DFT results

* TaNb2CN2 (C2/m), P = 4 GPa: DFT (PBE) D(E) averaged from about 0.4 eV below to about 0.4 eV above EF 0.423 states/eV per atom
* MnFe2Ni9 (P-3m1), +3% biaxial strain in the (0001) plane: r2SCAN meta-GGA D(E) averaged from about 0.4 eV below to about 0.4 eV above EF 0.556 states/eV per atom, spin polarization ratio near the Fermi energy -45.03 %, maximum site-projected spin moment 3.664 μB
* Ti3SiSe8 (C2/m): DFT (PBEsol) D(E) averaged from about 0.4 eV below to about 0.4 eV above EF 0.360 states/eV per atom
* Hf3TiAl2C2 (P-3m1): DFT (PBE) D(E) averaged from about 0.4 eV below to about 0.4 eV above EF 0.351 states/eV per atom
* Ir2Ag3Cu11 (P3m1): DFT (PBE) D(E) averaged from about 0.4 eV below to about 0.4 eV above EF 0.440 states/eV per atom
* HfMoN2 (P-6): r2SCAN meta-GGA D(E) averaged from about 0.4 eV below to about 0.4 eV above EF 0.166 states/eV per atom
* MnFe2Pd4Pt5 (Pmm2), uniaxial ε_[010] = +2%, ε⊥ = 0: DFT (PBE) D(E) averaged from about 0.4 eV below to about 0.4 eV above EF 0.866 states/eV per atom, spin polarization ratio near the Fermi energy -22.44 %, maximum site-projected spin moment 3.937 μB
* CuRu2P2I2 (F-43m), +0.5% uniaxial strain along [111]: DFT (PBE) D(E) averaged from about 0.4 eV below to about 0.4 eV above EF 0.439 states/eV per atom, total energy per atom referenced to zero strain 0.110 meV per atom
* Ta3VS10 (Pmm2): PBE+SOC D(E) averaged from about 0.4 eV below to about 0.4 eV above EF 0.466 states/eV per atom
* TaNb4CrN6 (P3m1): vdW-DF-cx D(E) averaged from about 0.4 eV below to about 0.4 eV above EF 0.299 states/eV per atom
* MoC (molybdenum monocarbide) (P3m1), biaxially strained by +1.5% in the (0001) plane: r2SCAN meta-GGA (remark: doubtful: the average over energy may be far from the value at the Fermi level itself, and can even change the other way) D(E) averaged from about 0.4 eV below to about 0.4 eV above EF 0.412 states/eV per atom
* PdCrO2 (C2/m), uniaxial ε_[010] = +3%, ε⊥ = 0: r2SCAN meta-GGA D(E) averaged from about 0.4 eV below to about 0.4 eV above EF 0.155 states/eV per atom, maximum site-projected spin moment 2.271 μB [measured: unstrained PdCrO2 (delafossite, R-3m): ordered moment = 2.2 μB (single crystal, for Cr, 2 K, single-crystal neutron diffraction)]
* TaNbC2 (Cm), -0.5% uniaxial deformation along [001]: DFT (PBEsol) D(E) averaged from about 0.4 eV below to about 0.4 eV above EF 0.333 states/eV per atom, total energy per atom referenced to zero strain 0.401 meV per atom, uniaxial stress (tension positive) -2.464 GPa
* RuTiV2O8 (Cm): DFT (PBEsol) D(E) averaged from about 0.4 eV below to about 0.4 eV above EF 0.289 states/eV per atom, spin polarization ratio near the Fermi energy 23.04 %, maximum site-projected spin moment 0.194 μB
* Co3NiSi8 (C2/m), -2.4% uniaxial strain along [001]: r²SCAN+rVV10 D(E) averaged from about 0.4 eV below to about 0.4 eV above EF 0.245 states/eV per atom, total energy per atom referenced to zero strain 5.142 meV per atom, uniaxial stress (tension positive) -5.638 GPa
* VSnS4 (P2/m), biaxially strained by -1.5% in the (100) plane: PBE+D3(BJ) (remark: not the ground state) D(E) averaged from about 0.4 eV below to about 0.4 eV above EF 0.494 states/eV per atom, maximum site-projected spin moment 0.802 μB, total energy per atom referenced to zero strain 4.007 meV per atom, average in-plane stress (tensile positive) -2.314 GPa
* Hf2ZrNbO8 (Pmm2), biaxially strained by -1% in the (001) plane: DFT (PBE) (remark: doubtful: the average over energy may be far from the value at the Fermi level itself, and can even change the other way) D(E) averaged from about 0.4 eV below to about 0.4 eV above EF 0.264 states/eV per atom
* TaV2ReS8 (P2/m), at the lattice parameters of TaW2ReS8: DFT-LDA D(E) averaged from about 0.4 eV below to about 0.4 eV above EF 0.592 states/eV per atom
* NbTiReWS8 (Pmm2): PBE+D3(BJ) D(E) averaged from about 0.4 eV below to about 0.4 eV above EF 0.474 states/eV per atom
* Pt4Ni4Ge3Si5 (Pm), +3.6% uniaxial strain along [010], other dimensions held: DFT (PBEsol) D(E) averaged from about 0.4 eV below to about 0.4 eV above EF 0.298 states/eV per atom, total energy per atom referenced to zero strain 12.13 meV per atom, uniaxial stress (tension positive) 7.666 GPa
* MgAl2 (Cmcm): DFT (PBEsol) D(E) averaged from about 0.4 eV below to about 0.4 eV above EF 0.404 states/eV per atom
* ReSeO6 (P6/mmm), P = 3 GPa: DFT (PBE) (remark: doubtful) D(E) averaged from about 0.4 eV below to about 0.4 eV above EF 0.196 states/eV per atom
* MoRe2O9 (P4/mmm), biaxially strained by +2% in the (100) plane: DFT (PBEsol) (remark: doubtful) D(E) averaged from about 0.4 eV below to about 0.4 eV above EF 0.180 states/eV per atom, total energy per atom referenced to zero strain 20.09 meV per atom
* Ta2NbTiN4 (P3m1), biaxially strained by -0.5% in the (0001) plane: DFT (PBEsol) D(E) averaged from about 0.4 eV below to about 0.4 eV above EF 0.300 states/eV per atom, total energy per atom referenced to zero strain 1.146 meV per atom, average in-plane stress (tensile positive) -3.839 GPa
* WV3O8 (Cmmm): DFT (PBEsol) D(E) averaged from about 0.4 eV below to about 0.4 eV above EF 0.471 states/eV per atom, spin polarization ratio near the Fermi energy 72.58 %, maximum site-projected spin moment 1.538 μB
* TaSiC2 (P3m1), P = 1.5 GPa: DFT (PBEsol) D(E) averaged from about 0.4 eV below to about 0.4 eV above EF 0.305 states/eV per atom
* TaNb3O8 (C2/m): DFT (PBE) D(E) averaged from about 0.4 eV below to about 0.4 eV above EF 0.454 states/eV per atom
* Hf4Co7Ge6 (Im-3m), biaxially strained by -1.5% in the (110) plane: DFT (PBE) D(E) averaged from about 0.4 eV below to about 0.4 eV above EF 0.464 states/eV per atom, total energy per atom referenced to zero strain 8.097 meV per atom
* Hf2Ti5N7 (C2/m), C2/m atomic arrangement with 48% mixed pairs: r2SCAN meta-GGA D(E) averaged from about 0.4 eV below to about 0.4 eV above EF 0.416 states/eV per atom, total energy minus that of the C2/m configuration in which 52% of pairs are unlike -1.736 meV per atom
* ZrVSi4 (P2): r2SCAN meta-GGA D(E) averaged from about 0.4 eV below to about 0.4 eV above EF 0.328 states/eV per atom
* NbW4MoC6 (P-6m2): DFT (PBE) D(E) averaged from about 0.4 eV below to about 0.4 eV above EF 0.275 states/eV per atom
* TaNbW2S8 (Pmm2), biaxially strained by +3% in the (010) plane: GFN1-xTB (tight binding) D(E) averaged from about 0.4 eV below to about 0.4 eV above EF 0.564 states/eV per atom, total energy per atom referenced to zero strain 18.60 meV per atom, average in-plane stress (tensile positive) 5.222 GPa